Simulation summary

GaS (P63mc) | HSE06@PBE | calculated bandgap: 2.24 eV [observed: GaS (beta polytype, hexagonal, P63/mmc): band gap 2.59 eV (77 K)]